First-principles data

Calculations on ZrPd$_{4}$Pt$_{4}$ (space group Cm, No. 8) with HSE03 yield a density of states within about 0.4 eV of the Fermi level of 0.699 states/eV per atom.
With r2SCAN, we obtain for YPbGe (space group Pm, No. 6) (remark: doubtful) a density of states within about 0.4 eV of the Fermi level of 0.414 states/eV per atom.
With vdW-DF-cx, we obtain for Nb3Cu2 (space group I4/mmm) a density of states within about 0.4 eV of the Fermi level of 0.603 states/eV per atom.
With AM05, we obtain for BaSr$_{3}$ZnAu (space group Pmm2, No. 25) a density of states within about 0.4 eV of the Fermi level of 1.133 states/eV per atom.
As measured, MnPt (P4/mmm) has an ordered moment of 4.3 μB (powder, for Mn, 295 K, neutron diffraction). With LDA, we obtain for MnPt (space group P4/mmm) a density of states within about 0.4 eV of the Fermi level of 0.800 states/eV per atom and a largest spin moment on one atom of 2.994 μB.
Calculations on beta-tin Ge (space group I41/amd) with vdW-DF3-opt2 yield a density of states within about 0.4 eV of the Fermi level of 0.433 states/eV per atom.
With LDA, we obtain for Fe$_{2}$AlV (space group Cmmm, No. 65) (remark: doubtful: the average over energy may be far from the value at the Fermi level itself, and can even change the other way) a density of states within about 0.4 eV of the Fermi level of 0.701 states/eV per atom.
With BEEF-vdW, we obtain for SnPb$_{5}$C$_{4}$Ge$_{2}$ (space group P1, No. 1) a density of states within about 0.4 eV of the Fermi level of 0.218 states/eV per atom and an energy of mixing from Pb3C2Ge and Sn3C2Ge in the Imm2 structure of 2.110 meV/atom.
Calculations on D0c Pt$_{3}$Al with PBEsol yield a density of states within about 0.4 eV of the Fermi level of 0.518 states/eV per atom.
With OFR2, we obtain for TiGe (space group Cmcm, No. 63) a density of states within about 0.4 eV of the Fermi level of 0.508 states/eV per atom.
With r2SCAN+SOC, we obtain for W$_{3}$Zn$_{2}$CdIn$_{6}$ (space group Fmmm, No. 69) a density of states within about 0.4 eV of the Fermi level of 0.177 states/eV per atom.
With MS-B86bl, we obtain for Ti$_{3}$MoNi$_{2}$ (space group P4/mmm, No. 123) a density of states within about 0.4 eV of the Fermi level of 1.041 states/eV per atom.
Calculations on SnGe$_{5}$ (space group P-4m2, No. 115) with LDA yield a density of states within about 0.4 eV of the Fermi level of 0.084 states/eV per atom.
With r2SCAN, we obtain for PtPbSe (space group Pca2$_{1}$, No. 29) (constrained to the PtSnSe lattice) a density of states within about 0.4 eV of the Fermi level of 0.144 states/eV per atom.
With r2SCAN+SOC, we obtain for Ni$_{3}$AgAu$_{2}$In$_{6}$ (space group R-3, No. 148) (+4.5% (0001) biaxial strain) a density of states within about 0.4 eV of the Fermi level of 0.474 states/eV per atom, an energy relative to the unstrained cell of 35.14 meV/atom and a mean in-plane stress, positive in tension of 5.821 GPa.
Calculations on Cu$_{3}$AsSe$_{2}$S$_{2}$ (space group Cmm2, No. 35) with r2SCAN+D4 yield a density of states within about 0.4 eV of the Fermi level of 0.388 states/eV per atom and an energy of mixing from Cu3AsS4 and Cu3AsSe4 in the P-43m structure of 6.494 meV/atom.
Calculations on WNi$_{3}$ (space group R-3m, No. 166) with OFR2 yield a density of states within about 0.4 eV of the Fermi level of 1.333 states/eV per atom, a spin polarisation near the Fermi level of 32.81 % and a largest spin moment on one atom of 0.726 μB.
Calculations on Pb$_{3}$W$_{2}$N$_{6}$ (space group I4/mmm, No. 139) with optB88-vdW yield a density of states within about 0.4 eV of the Fermi level of 0.103 states/eV per atom.
Calculations on ordered W$_{0.75}$Mo$_{0.25}$ (space group R-3m, No. 166) with vdW-DF yield a density of states within about 0.4 eV of the Fermi level of 0.535 states/eV per atom.
Calculations on Hf$_{4}$Ta$_{2}$Nb$_{2}$Si$_{3}$Ge (space group C2, No. 5) with HSE06 yield a density of states within about 0.4 eV of the Fermi level of 0.361 states/eV per atom and an energy of mixing from Hf2TaNbGe2 and Hf2TaNbSi2 in the Immm structure of -0.182 meV/atom.
Calculations on Ca$_{2}$Sn$_{3}$As (space group Cm, No. 8) with PBEsol yield a density of states within about 0.4 eV of the Fermi level of 0.422 states/eV per atom, a highest zone-centre vibration of the computed cell of 215.9 cm⁻¹ and an energy of mixing from CaSn2 and CaAs2 in the Cmcm structure of 2.936 meV/atom.
Calculations on CuAu$_{7}$Ag$_{2}$ (space group C2, No. 5) with r2SCAN yield a density of states within about 0.4 eV of the Fermi level of 0.252 states/eV per atom, a highest zone-centre vibration of the computed cell of 166.0 cm⁻¹ and an energy of mixing from Au4Ag and Cu4Ag in the Immm structure of -7.021 meV/atom.
With AM05, we obtain for Mg2InHf3Ir6 (space group Immm) a density of states within about 0.4 eV of the Fermi level of 0.273 states/eV per atom.
With r2SCAN, we obtain for TaNb2Mo2Rh (space group I4mm) (at 8 GPa) a density of states within about 0.4 eV of the Fermi level of 0.625 states/eV per atom.